* Mg3P2 (space group Pn-3m): PBE+D3(BJ) (remark: doubtful: it includes the strain energy of another functional's geometry) E_form -0.49 eV/atom [experiment: Mg3P2 (Ia-3): formation enthalpy -464 kJ/mol (298 K)]
* Nb1 Sb4 Ta1 (space group No. 13), (2,2) superlattice: PET-OMAD-S (machine-learned potential) Voigt–Reuss–Hill shear modulus 68.55 GPa, polycrystalline Young's modulus (Hill) 168.8 GPa, VRH Poisson's ratio 0.231, polycrystalline longitudinal sound velocity 4.543 km s⁻¹, speed of sound (shear waves, polycrystal) 2.686 km s⁻¹, Debye temperature (elastic) 315.4 K
* As1 Ga3 P1 Sb1 (space group No. 156): PBEsol E_form -0.22 eV/atom
* indium monoselenide, 2D slab, bilayer, 0° twist, Se at the hollow site: r2SCAN EA 4.49 eV
* Cd1 Sc2 Se4, 2D slab, two stacked monolayers, same orientation, selenium above deeper-lying selenium: PBE computed minimum vertical band gap 1.388 eV
* BeSiCS, sheet, two layers, parallel, S over Be: PBE+D3(BJ) unit-cell parameter a 3.216 angstrom, mean nearest-neighbour (NN) spacing 1.890 angstrom, thickness d from the bottommost to the topmost atom 8.886 angstrom, spacing d between monolayer centers in the bilayer 5.739 angstrom
* chalcopyrite silver aluminum telluride: HSE06@PBE computed E_g 1.99 eV [experiment: band gap 2.27 eV (chalcopyrite, 300 K)]
* SnSe2, sheet, two layers, parallel, Se over a deeper Se: HSE06@PBE EA 5.08 eV
* MnCoPtNi (space group Pmmm): PBE cell volume per atom 12.7 Å³/atom
* L10 CuNi, (1,1) superlattice: PBE crystal density 8.938 g/cc, mean nearest-neighbour (NN) spacing 2.510 angstrom, unit-cell parameter a 2.510 angstrom, c-axis lattice parameter 3.606 angstrom, average distance from Ni to its 12 nearest neighbors 2.523 angstrom, average distance from Cu to its 12 nearest neighbors 2.523 angstrom
* C15 MgZn2: PBE unit-cell parameter a 7.375 angstrom, crystal density 5.135 g/cc, mean nearest-neighbour (NN) spacing 2.757 angstrom, average distance from Mg to its 16 nearest neighbors 3.092 angstrom [experiment: MgZn2 (η', distorted Ni2In (B8_2) type, P21/m): density 4.34 g/cm³ (density from lattice constants, precipitate in Al-Zn-Mg alloy, electron diffraction)]
* NaLiTe (space group P4/nmm): MACE-MPA-0+D3(BJ) (machine-learned potential) K_0 26 GPa
* SnGeS2 (space group Cmc21): PBEsol m_h* (harmonic average over directions) 0.330 m_0
* germanium carbide, 2D slab, two monolayers stacked with a 180° twist, carbon above germanium: PBEsol ionization potential 4.54 eV
* AgAuNi2Pd2Sn2 (space group P3m1), 1 + 1 superlattice: PBEsol computed E_g 0.00 eV
* Mo1 S2 Se2 W1 (space group No. 187), (2,2) superlattice: r2SCAN+rVV10 cell volume per atom 19.4 Å³/atom
* Mo1 S1 Se2 Te1 W1 (space group No. 156), (2,2) superlattice: rev-vdW-DF2 cell volume per atom 21.0 Å³/atom
* Ge1 Si3 Sn2 (space group No. 8): GFN1-xTB (tight binding) cell volume per atom 25.2 Å³/atom
* Ge2 Ta1 Zr1 (space group No. 47): PBE cell volume per atom 18.1 Å³/atom
* Al1 In1 Sb2 (space group No. 160): PBEsol cell volume per atom 31.9 Å³/atom
* Al1 Ga1 In2 O6 (space group No. 146): SevenNet-0 (machine-learned potential) K_0 156 GPa
* cadmium chloride, 2D slab, parallel bilayer, Cl-on-Cd stacking: PBE+D3(BJ) unit-cell parameter a 3.847 angstrom, mean nearest-neighbour (NN) spacing 2.656 angstrom, thickness d from the bottommost to the topmost atom 8.834 angstrom, spacing d between monolayer centers in the bilayer 5.915 angstrom
* hexagonal close-packed palladium: CHGNet 0.3.0 (machine-learned potential) cell volume per atom 15.4 Å³/atom [experiment: Pd (Fm-3m): volume 14.71 Å³/atom (diffraction)]
* C1 S1 Si1 Sn1, 2D slab: LDA computed minimum vertical band gap 1.083 eV